DFT results

Task: estimate the GGA-PBEsol result for ScLaGe (I4/mmm).
Answer: B0 60 GPa

Task: estimate the r²SCAN result for an Ir3Sm5(321) slab (P4/ncc).
Answer: surface energy γ 1.13 J/m2

Q: What does r²SCAN give for the (231) surface of Ni4In (I4/m)?
A: The electron work function is 4.52 eV.

Q: What does r2SCAN, against HSE06's band edges give for the point defect H_i in Ga7InAs8 (F-43m)?
A: The defect donor level below the conduction band edge is 0.24 eV, the ionization energy of the deepest defect level, measured from the nearer band edge is 0.24 eV, the acceptor charge transition level referenced to the VBM is 0.82 eV and the ΔE_form(H_i, q = +1) at the VBM is 1.41 eV.

Task: estimate the r²SCAN result for Sn16Cu47Mg (Cm).
Answer: theoretical density 8.99 g/cm3, E_hull (compound itself excluded from the hull) 39 meV per atom, cohesive energy per atom 3.67 eV per atom and Fermi-level density of states 0.25 per eV per atom

Q: What does r²SCAN give for Cu3Gd3Sb4 (I-43d) (remark: with a gain too small to trust)?
A: The spin rotation per unit length along the spiral propagation direction is 158 ° per nm, the spin-spiral period length 2π/q is 23 Å and the deviation from collinearity of the nearest mutually rotated spins in the spin spiral is 71 deg.

Task: estimate the r²SCAN result for PtMnSb (F-43m).
Answer: V/N 20.0 A^3/atom
Experiment gives it a volume of 19.96 Å³/atom (diffraction).

Q: What does r²SCAN give for D022 Ni3Ta?
A: The ΔEf is -0.34 eV per atom.